Calculated properties

compound	symmetry	method	result	measured
matlockite-type BaClF	P4/nmm	HSEsol	calculated energy band gap 6.65 eV	-
Eu2W3O12	C2/c	HSEsol	electronic dielectric constant 3.81	-
La2Hf2O7 pyrochlore	-	B3LYP	cell volume per atom 14.6 Å³ per atom	-
CaSiN2	Pbca	OFR2	cell volume per atom 12.0 Å³ per atom	volume = 12.11 Å³/atom (150 K, diffraction)